DFT results

hexagonal Y2AgAuTe (space group P-6m2), at 3 GPa by HSE06 (remark: without LO-TO splitting) → highest phonon wavenumber at q = 0 (without LO–TO splitting) 202 cm-1
tetragonal copper zinc tin sulphide (space group I-42m) by r2SCAN (remark: without LO-TO splitting) → highest phonon wavenumber at q = 0 (without LO–TO splitting) 349 cm-1 [observed: Cu2ZnSnS4 (I-4): highest zone-centre phonon 352 cm⁻¹ (single crystal, polarised Raman scattering)]
orthorhombic InGaAl2P4 (space group Pmm2) by r2SCAN (remark: without LO-TO splitting) → highest phonon wavenumber at q = 0 (without LO–TO splitting) 435 cm-1
V4MoC4 (space group I4/m) by PBEsol (remark: without LO-TO splitting) → highest phonon wavenumber at q = 0 (without LO–TO splitting) 740 cm-1
monoclinic AsOF (space group P21) by LDA (remark: doubtful: it relaxed to a cell whose proportions differ from the given one's by over 8%; without LO-TO splitting) → highest phonon wavenumber at q = 0 (without LO–TO splitting) 697 cm-1
Fr2TlGaCl6 (space group Fm-3m) by PBEsol+SOC (remark: without LO-TO splitting) → highest phonon wavenumber at q = 0 (without LO–TO splitting) 277 cm-1
tetragonal LiAg2SbS4 (space group I-4) by PET-OMat-S (machine-learned potential) (remark: without LO-TO splitting) → highest phonon wavenumber at q = 0 (without LO–TO splitting) 340 cm-1
Na2KAt3 (space group P-3m1) by PET-MAD-S 1.6 (machine-learned potential) (remark: without LO-TO splitting) → highest phonon wavenumber at q = 0 (without LO–TO splitting) 151 cm-1
tetragonal LaPdMnGe2 (space group I-4m2) by SevenNet-0 (machine-learned potential) (remark: without LO-TO splitting) → highest phonon wavenumber at q = 0 (without LO–TO splitting) 181 cm-1
trigonal TiPt2Se3Te3 (space group P3m1), on the lattice of HfPt2Se3Te3 by rVV10 (remark: without LO-TO splitting) → highest phonon wavenumber at q = 0 (without LO–TO splitting) 244 cm-1
NiCu3Mg2 (space group P-3m1), on the lattice of NiCu3Al2 by PET-OMat-S (machine-learned potential) (remark: without LO-TO splitting) → highest phonon wavenumber at q = 0 (without LO–TO splitting) 340 cm-1
orthorhombic calcium metastannate by r2SCAN+D3(BJ) (remark: without LO-TO splitting) → highest phonon wavenumber at q = 0 (without LO–TO splitting) 735 cm-1
trigonal Pb5SnS5Se (space group P3m1), +3.6% biaxial strain in the (0001) plane by PET-MAD-S 1.6 (machine-learned potential) (remark: without LO-TO splitting) → highest phonon wavenumber at q = 0 (without LO–TO splitting) 232 cm-1
tetragonal ZrAuGe2 (space group P4/mmm) by PBEsol (remark: without LO-TO splitting) → highest phonon wavenumber at q = 0 (without LO–TO splitting) 214 cm-1
rhombohedral Pb3MgS3Se (space group R3m) by PBEsol (remark: without LO-TO splitting) → highest phonon wavenumber at q = 0 (without LO–TO splitting) 266 cm-1
monoclinic MgTaVO2F8 (space group Cm) by HSE06+D3(BJ) (remark: without LO-TO splitting) → highest phonon wavenumber at q = 0 (without LO–TO splitting) 1181 cm-1